Calculated properties

Task: estimate the GGA-PBE result for Ba2FeSnO6 (P4/mmm, #123).
Answer: formation energy -2.08 eV per atom

Q: What does GGA-PBEsol give for Cr3Si-type trimolybdenum silicide?
A: The formation energy is -0.38 eV per atom.
In experiments on it, the formation enthalpy is -125.2 kJ/mol, or -0.3244 eV/atom (single crystal, 298 K).

Task: estimate the r2SCAN+rVV10 result for SnPtS4 (P-3m1, #164) (remark: doubtful: it includes the strain energy of another functional's geometry).
Answer: formation energy -0.54 eV per atom

Task: estimate the MACE-MPA-0 (machine-learned potential) result for In6GaBN8 (P-42m, #111).
Answer: formation energy -0.03 eV per atom

Q: What does DFT-LDA give for HfTi6N7 (I4/mmm, #139)?
A: The formation energy is -2.16 eV per atom.

Task: estimate the PBE+D3(BJ) result for Ca2Sb2Te5 (P-3m1, #164).
Answer: formation energy -0.78 eV per atom

Q: What does rev-vdW-DF2 give for stannite CZTS?
A: The formation energy is -0.56 eV per atom.
Experiment gives Cu2ZnSnS4 (I-4) a formation enthalpy of -468 kJ/mol (at 298 K, by reaction calorimetry from simple sulphides).

Task: estimate the PBE+D3(BJ) result for In4Ga4SSe7 (P3m1, #156).
Answer: formation energy -0.51 eV per atom

Task: estimate the DFT-LDA result for SiSn (Fm-3m).
Answer: formation energy 0.34 eV per atom

Task: estimate the revPBE+D3(BJ) result for MgAgHgSn (F-43m, #216).
Answer: formation energy -0.05 eV per atom

Q: What does GGA-PBE give for Na2YTe2F (Cmmm, #65) (remark: doubtful: it includes the strain energy of another functional's geometry)?
A: The formation energy is -1.67 eV per atom.

Task: estimate the PBEsol+D3(BJ)+SOC result for ordered InAs0.5Sb0.5 (P-4m2, #115).
Answer: formation energy -0.04 eV per atom

Q: What does GGA-PBEsol give for cubic gallium nitride?
A: The formation energy is -0.60 eV per atom.
As measured, GaN (P63mc) has a formation enthalpy of -37.7 kcal/mol (N2 equilibrium pressure).

Q: What does PET-OMat-S (machine-learned potential) give for Zr2TiVSi4 (Pmm2)?
A: The formation energy is -0.51 eV per atom.

Q: What does GGA-PBE give for GeSb2SeTe3 (Imm2, #44)?
A: The formation energy is -0.07 eV per atom.

Q: What does GGA-PBE give for Pb3GeSn2 (P3m1, #156)?
A: The formation energy is 0.18 eV per atom.

Task: estimate the MS2 result for YLuO3 (P3m1, #156) (remark: doubtful: it includes the strain energy of another functional's geometry).
Answer: formation energy -3.57 eV per atom

Task: estimate the rev-vdW-DF2 result for InBN2 (Amm2, #38).
Answer: formation energy -0.24 eV per atom

Q: What does MACE-MPA-0 (machine-learned potential) give for PtNi3SiGe3 (Pm)?
A: The formation energy is -0.39 eV per atom.

Q: What does PBE+U give for Ag4NiO3 (C2/c)?
A: The formation energy is -0.39 eV per atom.

Task: estimate the PET-MAD-S 1.6 (machine-learned potential) result for Ag3ScF2Cl4 (I4/mmm, #139).
Answer: formation energy -1.63 eV per atom

Task: estimate the GGA-PBEsol result for ordered Sn1.5Ge0.5C (Cm, #8).
Answer: formation energy 0.68 eV per atom

Q: What does optB86b-vdW give for ordered ZnS0.4Se0.6 (I-4m2, #119)?
A: The formation energy is -0.76 eV per atom.

Task: estimate the GGA-PBEsol result for FePt (Pm-3m) (remark: not the ground state).
Answer: formation energy 0.00 eV per atom
Measurements on FePt (P4/mmm) find a formation enthalpy of -46 kJ/mol (high-temperature direct synthesis calorimetry).